Simulation summary

tetragonal Pb2HfSnO6 (P4/mmm)
functional: DFT-PBE
remark: doubtful: it includes the strain energy of another functional's geometry
ΔHf: -1.9 eV/atom

orthorhombic ordered Sn0.5Si0.5O2 (Cmmm), +2.4% biaxial strain parallel to (001)
functional: rigid-ion Morse (force field)
ΔE vs. the undeformed cell: 16.69 meV/atom
mean in-plane normal stress in the tension-positive convention: 10.63 GPa

monoclinic ordered Zr0.5Ti0.5O2 (Cm), -0.8% [010] uniaxial strain
functional: GLLB-SC
remark: doubtful
hole conductivity effective mass (directional harmonic mean): 5.331 m0

trigonal tellurium
functional: r2SCAN+D3(BJ)
remark: without LO-TO splitting
ω_max(Γ): 138 cm^-1
experiment: highest zone-centre phonon = 141.2 cm⁻¹ (powder, Raman)

orthorhombic MgY2NiAg (Cmmm), +4.5% biaxial strain parallel to (100)
functional: optB88-vdW
density of states N(E) averaged over approximately EF ± 0.2 eV: 0.828 states/eV per atom

hexagonal cesium fluoride (P63/mmc)
functional: DFT-r2SCAN
V/N: 33 A^3/atom
experiment: CsF (Fm-3m): volume = 27.11 Å³/atom (diffraction)

orthorhombic TiF2Cl2 (Cmmm), -0.5% biaxial strain parallel to (010)
functional: r2SCAN+D3(BJ)
remark: doubtful
hole conductivity effective mass (directional harmonic mean): 1.506 m0

In4P3N (P-43m)
functional: DFT-PBE
V/N: 24 A^3/atom

double perovskite MgLa2TiO6, pressure: 12 GPa
functional: vdW-DF2
electron effective mass m*: 2.00 m0

MgSO4 (Cmcm), -0.5% biaxial strain in the (001) plane
functional: PET-MAD-S 1.6 (machine-learned potential)
V/N: 11 A^3/atom
experiment: unstrained MgSO4 (Cmcm): volume = 11.03 Å³/atom (300 K, diffraction)

hexagonal CoAg (P-6m2), AFM stacking of FM (10-10) layers
functional: DFT-PBEsol
V/N: 14 A^3/atom

Hg6S5Se (P3m1)
functional: DFT-PBEsol
remark: without LO-TO splitting
ω_max(Γ): 280 cm^-1

LiAgB2C2 (Imm2)
functional: DFT-PBEsol
ΔHf: 0.0 eV/atom

InSbSTe2, 2D form
functional: DFT-PBE
calculated smallest valence-to-conduction band gap at the same k-point: 0.926 eV

trigonal Mo2ReS6 (P3m1), pressure: 1.5 GPa
functional: r2SCAN+rVV10
remark: doubtful
largest local magnetic moment (spin contribution): 0.775 μ_B

hexagonal ordered Zr0.5Ti0.5N (P-6m2)
functional: DFT-PBEsol
ΔHf: -1.8 eV/atom

orthorhombic ordered Sn0.5Ge0.5N (Ima2)
functional: DFT-PBE
calculated smallest valence-to-conduction band gap at the same k-point: 1.514 eV

trigonal Ge2BiGaTe5 (P3m1), -1.5% biaxial strain parallel to (0001)
functional: rev-vdW-DF2
unit cell dimension a: 4.155 Å
c-axis length: 17.21 Å
ρ: 6.851 g cm⁻³
average nearest-neighbor distance ⟨dNN⟩: 2.927 Å
shortest Ga–X distance (X in the first shell): 2.765 Å
maximum first-shell bond length around gallium: 3.081 Å

monoclinic LiCo3O6 (C2/m)
functional: DFT-PBEsol
net magnetic moment μ: 0.2 Bohr magnetons per atom

monoclinic InGa4AlAs6 (Cm)
functional: GFN1-xTB (tight binding)
incompressibility: 60 GPa

rhombohedral Ge2BiSbSe5 (R3m)
functional: DFT (LDA)
ΔHf: -0.2 eV/atom

monoclinic SnGeSi (C2/m)
functional: LAK
remark: doubtful: it includes the strain energy of another functional's geometry
ΔHf: 0.1 eV/atom

trigonal MgBe2P2 (P-3m1), -2.4% [11-20] uniaxial strain
functional: DFT (LDA)
ΔE vs. the undeformed cell: 5.003 meV/atom
σ (uniaxial, tension positive): -4.883 GPa

La2AlInGeSi (Imm2)
functional: PET-OMat-S (machine-learned potential)
V/N: 25 A^3/atom

cubic ordered Sr0.5Ca0.5TiO3 (Fm-3m)
functional: DFT-PBEsol
electron effective mass m*: 0.53 m0

orthorhombic PdAuSn8 (C222)
functional: DFT-PBE
unit cell dimension a: 6.577 Å
b-axis length: 11.69 Å
c-axis length: 6.614 Å
ρ: 8.180 g cm⁻³
average nearest-neighbor distance ⟨dNN⟩: 2.837 Å
shortest Au–X distance (X in the first shell): 2.901 Å

LuZn3PAs2 (P-6m2), +1% uniaxial strain along [0001], other dimensions held
functional: PBEsol+U
remark: doubtful
hole conductivity effective mass (directional harmonic mean): 0.189 m0

cubic magnesium arsenide (Pn-3m)
functional: DFT (LDA)
calculated smallest valence-to-conduction band gap at the same k-point: 0.591 eV
experiment: Mg3As2 (cubic, Ia-3): band gap = 2.6 eV

cubic Nb2Fe21C6 (Fm-3m)
functional: DFT-PBE
largest local magnetic moment (spin contribution): 2.470 μ_B

hexagonal YNi4B (P6/mmm), +1.2% biaxial strain parallel to (10-10)
functional: DFT-r2SCAN
V/N: 12 A^3/atom

tetragonal Lu2ScAlO6 (P4/mmm)
functional: SevenNet-0 (machine-learned potential)
ΔHf: -3.0 eV/atom

orthorhombic TiMoSe4 (Pmma)
functional: PBE+D3(BJ)
density of states N(E) averaged over approximately EF ± 0.4 eV: 0.603 states/eV per atom